Task: estimate the PET-OMat-S (machine-learned potential) result for Cu2SiS3 [Cmc21] (+2.25% biaxial strain in the (010) plane, other dimensions held).
Answer: energy relative to the unstrained structure 9.878 meV atom⁻¹ and half-trace of the in-plane stress tensor (compression negative) 3.752 GPa

Task: estimate the HSE06+D3 result for Sc$_{4}$Se$_{3}$SCl$_{4}$ [Fmm2].
Answer: ρ 3.280 g/cc, mean NN distance 2.550 Å, lattice parameter along the a axis 7.458 Å, b-axis length 10.58 Å, lattice parameter c 15.16 Å and mean interatomic distance between sulfur and its 4 nearest neighbouring atoms 2.594 Å

Task: estimate the DFT-r2SCAN result for AcCuOTe [P4/nmm] (+1% biaxial strain in the (001) plane).
Answer: energy relative to the unstrained structure 1.614 meV atom⁻¹ and half-trace of the in-plane stress tensor (compression negative) 1.170 GPa

Task: estimate the r2SCAN+rVV10 result for MgSnGe$_{2}$O$_{4}$ [I4mm] (remark: doubtful: the cell and its end members may not have kept one structure).
Answer: energy of mixing ΔE$_{mix}$ (reference states: MgSn$_{3}$O$_{4}$ and MgGe$_{3}$O$_{4}$, both in space group I4mm) 15.93 meV atom⁻¹

Q: What does DFT-HSE06 give for SrAg$_{2}$Se$_{2}$ [P-3m1]?
A: The wavenumber of the lowest-lying optical phonon at the Brillouin zone centre (negative if imaginary) is 52.58 cm-1.

Task: estimate the mBEEF result for Ta$_{4}$CuPtAl$_{4}$ [Amm2].
Answer: density of states within about 0.2 eV of the Fermi energy 0.516 states/eV per atom

Task: estimate the PET-MAD-S 1.6+D3(BJ) (machine-learned potential) result for AlAsSiS [P3m1].
Answer: c$_{44}$ 11.06 GPa and Poisson's ratio ν$_{H}$ in the Hill approximation 0.243

Task: estimate the DFT-r2SCAN result for Al$_{2}$TaC$_{3}$ [P-3m1].
Answer: average volume per atom 10.3 Å3/atom

Task: estimate the DFT-r2SCAN result for La$_{2}$Br$_{4}$ICl [Amm2].
Answer: largest Cl–ligand distance in the first coordination shell 2.823 Å

Q: What does r2SCAN+rVV10 give for HfCu4Au [F-43m]?
A: The density of states within about 0.2 eV of the Fermi energy is 0.485 states/eV per atom.

Q: What does DFT-PBEsol give for Sr$_{4}$Sb$_{2}$O [I4mm] (remark: without LO-TO splitting)?
A: The highest optical phonon frequency at Γ is 293 cm-1.

Q: What does MACE-MPA-0 (machine-learned potential) give for PbSi$_{4}$O$_{9}$ [C2]?
A: The Voigt–Reuss–Hill shear modulus is 72.68 GPa, the Hill-averaged Young's modulus is 185.3 GPa, the Poisson's ratio ν$_{H}$ in the Hill approximation is 0.275, the longitudinal sound velocity v$_{l}$ (polycrystalline) is 6.987 km s⁻¹, the polycrystalline transverse sound velocity is 3.894 km s⁻¹ and the θ$_{D}$^el is 572.4 K.

Q: What does HISS+SOC give for GaAl$_{3}$AsBi$_{3}$ [P3m1] (remark: doubtful)?
A: The calculated electronic band gap is 0.38 eV.

Q: What does DFT-HSE06 give for Cu$_{2}$ZnAl$_{2}$Se$_{5}$ [Cm]?
A: The calculated electronic band gap is 1.69 eV.

Q: What does SevenNet-0 (machine-learned potential) give for SiO2 [R32]?
A: The average volume per atom is 16.4 Å3/atom.
Experimentally, SiO2 (P3221) has a volume of 12.55 Å³/atom (diffraction).

Task: estimate the PET-OMat-S (machine-learned potential) result for Cd$_{2}$Ag$_{3}$ [Immm] (-1.5% uniaxial strain along [001]) (remark: without LO-TO splitting).
Answer: highest optical phonon frequency at Γ 132 cm-1

Task: estimate the N12 result for TiZrV2Si2 [I4mm].
Answer: density of states within about 0.2 eV of the Fermi energy 0.605 states/eV per atom

Q: What does r2SCAN+D4 give for MgZn$_{2}$F$_{6}$ [P-31m]?
A: The m$_{h}$* (harmonic average over directions) is 2.224 m_0.

Task: estimate the DFT-PBEsol result for CaZrF$_{6}$ [C2/m].
Answer: calculated electronic band gap 7.01 eV

Task: estimate the DFT-HSE06 result for Rb$_{2}$V$_{2}$Br$_{5}$Cl [Amm2] (remark: not the ground state).
Answer: calculated electronic band gap 3.25 eV

Task: estimate the rev-vdW-DF2 result for LiCu$_{3}$TiTe$_{4}$ [P-43m].
Answer: average volume per atom 24.9 Å3/atom

Q: What does DFT-PBEsol give for LuSiS [P4/nmm]?
A: The average volume per atom is 18.2 Å3/atom.

Task: estimate the DFT-r2SCAN result for ZnHgIn$_{2}$F$_{10}$ [P-1].
Answer: average volume per atom 14.5 Å3/atom

Task: estimate the DFT-PBEsol result for Ni$_{3}$RhZr$_{8}$ [P422].
Answer: enthalpy of formation -0.41 eV/atom